DFT results

monoclinic HfRuN in Pm by GGA-PBEsol => DOS near EF (about ±0.4 eV) 0.574 states/eV per atom
TiTa2Nb3N6 in P3m1, +0.8% biaxial strain in the (0001) plane by GGA-PBEsol => DOS near EF (about ±0.4 eV) 0.308 states/eV per atom, strain-induced change in total energy 3.028 meV atom⁻¹, average in-plane stress (tensile positive) 5.949 GPa
monoclinic TiVO4 in Pc, +1.5% equibiaxial strain in (001) by LDA => DOS near EF (about ±0.4 eV) 0.367 states/eV per atom, DOS spin polarization near EF 75.01 %, maximum local spin moment 0.887 μB
trigonal HfZrTi2Se8 in P3m1, +1% equibiaxial strain in (0001) by rev-vdW-DF2 => DOS near EF (about ±0.4 eV) 0.322 states/eV per atom, strain-induced change in total energy 1.613 meV atom⁻¹, average in-plane stress (tensile positive) 1.193 GPa
monoclinic ReMoO5 in Cc, +2% (100) biaxial strain, out-of-plane dimension fixed by WC => DOS near EF (about ±0.4 eV) 0.367 states/eV per atom
cubic MnGa4 in Im-3m, +3% axial strain in the [111] direction by GGA-PBEsol => DOS near EF (about ±0.4 eV) 0.372 states/eV per atom, maximum local spin moment 1.274 μB [measured: MnGa4 (Im-3m): ordered moment = 0.8 μB (for Mn, at 1.5 K, by neutron powder diffraction, on a polycrystal)]
Ta3Nb3V2N8 in P3m1, -3% uniaxial strain along [11-20] by revTPSS => DOS near EF (about ±0.4 eV) 0.110 states/eV per atom
monoclinic TaNbAl6 in C2/m, ordered C2/m structure with 83% unlike-atom pairs by GGA-PBE => DOS near EF (about ±0.4 eV) 0.162 states/eV per atom
PtFeNi2 in Pmmm by GGA-PBEsol (remark: not the ground state) => DOS near EF (about ±0.4 eV) 1.431 states/eV per atom, maximum local spin moment 2.721 μB
monoclinic HfTi2N3 in C2/m, -3% equibiaxial strain in (001) by GGA-PBE => DOS near EF (about ±0.4 eV) 0.375 states/eV per atom, strain-induced change in total energy 32.62 meV atom⁻¹, average in-plane stress (tensile positive) -17.58 GPa
orthorhombic SbBN2 in Cmm2 by r2SCAN+rVV10 => DOS near EF (about ±0.4 eV) 0.322 states/eV per atom
hexagonal MgCo6Ge3Si3 in P-6m2 by GGA-PBEsol => DOS near EF (about ±0.4 eV) 0.556 states/eV per atom
Zr3Mo4CrN8 in P3m1, -0.8% uniaxial strain along [0001] by GGA-PBEsol (remark: doubtful) => DOS near EF (about ±0.4 eV) 0.501 states/eV per atom, strain-induced change in total energy 1.212 meV atom⁻¹, uniaxial tensile stress (negative in compression) -4.718 GPa
hexagonal tungsten triselenide in P6/mmm by GGA-PBEsol => DOS near EF (about ±0.4 eV) 0.758 states/eV per atom
rhombohedral Mo6NiS8 in R-3 by GGA-PBEsol (remark: doubtful) => DOS near EF (about ±0.4 eV) 0.674 states/eV per atom, DOS spin polarization near EF -15.72 %
tetragonal MnCoS in P4_2/mmc by GGA-PBEsol => DOS near EF (about ±0.4 eV) 0.792 states/eV per atom, DOS spin polarization near EF 15.54 %, maximum local spin moment 3.266 μB, energy per atom referenced to the F-43m atomic arrangement 128.3 meV atom⁻¹